DFT results

Compound, Symmetry, System, Functional, Remark, Result, lab value
Zr2Te, "Pnma, no. 62", 600 K, r²SCAN, "metallic, and in good metals electrons carry most of the heat; the lattice part leaves out scattering by electrons, so may be too high", a-axis lattice thermal conductivity 1.7 W m⁻¹ K⁻¹; lattice thermal conductivity κ_l in the b direction 2.9 W m⁻¹ K⁻¹; κ_ph ∥ c 2.0 W m⁻¹ K⁻¹, -
CsH3P2O6, "P-1, no. 2", 300 K, r²SCAN, -, a-axis lattice thermal conductivity 1.1 W m⁻¹ K⁻¹; lattice thermal conductivity κ_l in the b direction 1.4 W m⁻¹ K⁻¹; κ_ph ∥ c 0.67 W m⁻¹ K⁻¹, -
Li2CeP2, P-3m1, at 300 K, r²SCAN, -, a-axis lattice thermal conductivity 11 W m⁻¹ K⁻¹; lattice thermal conductivity κ_l in the b direction 11 W m⁻¹ K⁻¹; κ_ph ∥ c 6.8 W m⁻¹ K⁻¹, -
BaGa(BO3)F2, "P6_3/m, no. 176", 600 K, r²SCAN, -, lattice thermal conductivity (k_L) 1.4 W m⁻¹ K⁻¹; isotopically pure lattice thermal conductivity 1.4 W m⁻¹ K⁻¹; lattice thermal conductivity of a polycrystal with 100 nm grains 1.2 W m⁻¹ K⁻¹; lattice thermal diffusivity α_L 0.46 mm²/s; constant-volume heat capacity 2.96 MJ/(m³ K); heat-capacity-weighted anharmonic linewidth (% of frequency) 6.7, -
orthorhombic perovskite strontium tin oxide, "Pnma, no. 62", 300 K, r²SCAN, -, a-axis lattice thermal conductivity 4.9 W m⁻¹ K⁻¹; lattice thermal conductivity κ_l in the b direction 5.0 W m⁻¹ K⁻¹; κ_ph ∥ c 4.8 W m⁻¹ K⁻¹, "thermal conductivity 4.5 W/(m K) (polycrystal, 295 K)"
2H-copper(I) ferrite, "P6_3/mmc, no. 194", 600 K, r2SCAN+U, -, a-axis lattice thermal conductivity 7.3 W m⁻¹ K⁻¹; lattice thermal conductivity κ_l in the b direction 7.3 W m⁻¹ K⁻¹; κ_ph ∥ c 15 W m⁻¹ K⁻¹, -
KNaTe, "Pnma, no. 62", 300 K, r2SCAN+rVV10, -, lattice thermal conductivity (k_L) 1.3 W m⁻¹ K⁻¹; isotopically pure lattice thermal conductivity 1.4 W m⁻¹ K⁻¹; lattice thermal conductivity of a polycrystal with 100 nm grains 1.0 W m⁻¹ K⁻¹; lattice thermal diffusivity α_L 1.1 mm²/s; constant-volume heat capacity 1.22 MJ/(m³ K); heat-capacity-weighted anharmonic linewidth (% of frequency) 2.5, -
Ca2ZrSi4O12, "P2_1/m, no. 11", 300 K, r²SCAN, -, a-axis lattice thermal conductivity 1.9 W m⁻¹ K⁻¹; lattice thermal conductivity κ_l in the b direction 2.0 W m⁻¹ K⁻¹; κ_ph ∥ c 1.9 W m⁻¹ K⁻¹, -
Sn3Se2S2, "C2/m, no. 12", 300 K, r2SCAN+rVV10, -, a-axis lattice thermal conductivity 1.2 W m⁻¹ K⁻¹; lattice thermal conductivity κ_l in the b direction 2.4 W m⁻¹ K⁻¹; κ_ph ∥ c 0.71 W m⁻¹ K⁻¹, -
MnPtAsO6, "C2/c, no. 15", 600 K, r2SCAN+U, -, a-axis lattice thermal conductivity 7.5 W m⁻¹ K⁻¹; lattice thermal conductivity κ_l in the b direction 7.3 W m⁻¹ K⁻¹; κ_ph ∥ c 2.8 W m⁻¹ K⁻¹, -
Mg3Nb6O11, "P-3m1, no. 164", 300 K, r²SCAN, -, lattice thermal conductivity (k_L) 18 W m⁻¹ K⁻¹; isotopically pure lattice thermal conductivity 18 W m⁻¹ K⁻¹; lattice thermal conductivity of a polycrystal with 100 nm grains 8.4 W m⁻¹ K⁻¹; lattice thermal diffusivity α_L 6.8 mm²/s; constant-volume heat capacity 2.67 MJ/(m³ K); heat-capacity-weighted anharmonic linewidth (% of frequency) 0.74, -
SnSeS, P63mc, at 300 K, r2SCAN+rVV10, -, lattice thermal conductivity (k_L) 8.0 W m⁻¹ K⁻¹; isotopically pure lattice thermal conductivity 8.1 W m⁻¹ K⁻¹; lattice thermal conductivity of a polycrystal with 100 nm grains 4.9 W m⁻¹ K⁻¹; lattice thermal diffusivity α_L 5.1 mm²/s; constant-volume heat capacity 1.58 MJ/(m³ K); heat-capacity-weighted anharmonic linewidth (% of frequency) 2.1, -